First-principles data

| formula | space group | case | measured | theory | result |
|---|---|---|---|---|---|
| ZrVC | R3m | on the lattice of ZrTiC | - | revPBE | density of states within about 0.2 eV of the Fermi energy 0.924 states/eV per atom; average Fermi velocity 2.696 10⁵ m/s |
| WAs | I4_1md | lattice fixed to that of NbAs | - | WC | density of states within about 0.2 eV of the Fermi energy 0.696 states/eV per atom; average Fermi velocity 3.825 10⁵ m/s |
| hexagonal NiSe | P6_3/mmc | - | - | PBEsol | density of states within about 0.2 eV of the Fermi energy 0.632 states/eV per atom; average Fermi velocity 4.171 10⁵ m/s; isotropic shear modulus μ (Hill approximation) 30.20 GPa; E_Hill 84.43 GPa; elastic constant C11 188.5 GPa; elastic constant C12 129.9 GPa |
| breithauptite (NiSb) | - | 10 GPa | - | WC | density of states within about 0.2 eV of the Fermi energy 0.450 states/eV per atom |
| nickeline (NiAs) | P63/mmc | -0.75% uniaxial strain along [0001] | - | PBEsol | density of states within about 0.2 eV of the Fermi energy 0.565 states/eV per atom; average Fermi velocity 5.666 10⁵ m/s; polarization-averaged intraband plasma energy 6.564 eV; Drude plasma frequency for light polarized in the basal plane 6.553 eV; ħω_p,c 6.585 eV; ⟨ρλ⟩ (orientational average) 7.904 10⁻¹⁶ Ω m² |
| CuAl | Pm-3m | lattice fixed to that of NiAl | - | MS2 | density of states within about 0.2 eV of the Fermi energy 0.267 states/eV per atom; average Fermi velocity 8.787 10⁵ m/s |
| Heusler LiAg2Sn | - | - | - | WC | density of states within about 0.2 eV of the Fermi energy 0.228 states/eV per atom; average Fermi velocity 12.13 10⁵ m/s |
| AgMo3 | P4/mmm | - | - | LAK | density of states within about 0.2 eV of the Fermi energy 0.892 states/eV per atom; average Fermi velocity 3.704 10⁵ m/s |
| RuIrGeSi | P4mm | - | - | r²SCAN | density of states within about 0.2 eV of the Fermi energy 0.420 states/eV per atom; average Fermi velocity 5.486 10⁵ m/s; polarization-averaged intraband plasma energy 5.922 eV; Drude plasma frequency for light polarized in the basal plane 6.124 eV; ħω_p,c 5.495 eV; ⟨ρλ⟩ (orientational average) 10.34 10⁻¹⁶ Ω m² |
| body-centered cubic Na | - | sheared by +4.5% between the [110] and [001] axes | unstrained Na (Im-3m): plasma energy 5.7 eV (Drude fit to optical data) | RPBE | density of states within about 0.2 eV of the Fermi energy 0.448 states/eV per atom; average Fermi velocity 11.20 10⁵ m/s; polarization-averaged intraband plasma energy 6.052 eV; ⟨ρλ⟩ (orientational average) 14.46 10⁻¹⁶ Ω m²; energy difference ΔE with respect to the unstrained lattice 1.389 meV/atom; σ_shear 0.253 GPa |
| alpha-Zr | P63/mmc | - | - | PBEsol | density of states within about 0.2 eV of the Fermi energy 1.014 states/eV per atom; average Fermi velocity 2.938 10⁵ m/s; polarization-averaged intraband plasma energy 4.147 eV; Drude plasma frequency for light polarized in the basal plane 3.959 eV; ħω_p,c 4.499 eV; ⟨ρλ⟩ (orientational average) 12.49 10⁻¹⁶ Ω m² |
| KTiS2 | P-3m1 | - | - | r²SCAN | density of states within about 0.2 eV of the Fermi energy 0.730 states/eV per atom; average Fermi velocity 2.619 10⁵ m/s; isotropic shear modulus μ (Hill approximation) 37.11 GPa; E_Hill 92.61 GPa; elastic constant C11 107.4 GPa; elastic constant C12 34.94 GPa |
| B2 RuGa | Pm-3m | (110) in-plane biaxial strain of +2%, no out-of-plane cell relaxation | - | PBEsol | density of states within about 0.2 eV of the Fermi energy 0.948 states/eV per atom; average Fermi velocity 4.589 10⁵ m/s; polarization-averaged intraband plasma energy 7.348 eV; ⟨ρλ⟩ (orientational average) 5.772 10⁻¹⁶ Ω m²; energy difference ΔE with respect to the unstrained lattice 16.44 meV/atom; mean in-plane stress σ∥ (positive = tensile) 9.289 GPa |
| HfVNbN3 | I4mm | - | - | PBE | density of states within about 0.2 eV of the Fermi energy 0.543 states/eV per atom |
| fluorite-type PtGa2 | Fm-3m | -2% biaxial strain in the (110) plane | - | PBE | density of states within about 0.2 eV of the Fermi energy 0.413 states/eV per atom; average Fermi velocity 9.805 10⁵ m/s; mean in-plane stress σ∥ (positive = tensile) -3.406 GPa |
| rock-salt BP | - | - | - | GFN1-xTB (tight binding) | density of states within about 0.2 eV of the Fermi energy 0.385 states/eV per atom; average Fermi velocity 11.15 10⁵ m/s; energy relative to wurtzite 938.9 meV/atom |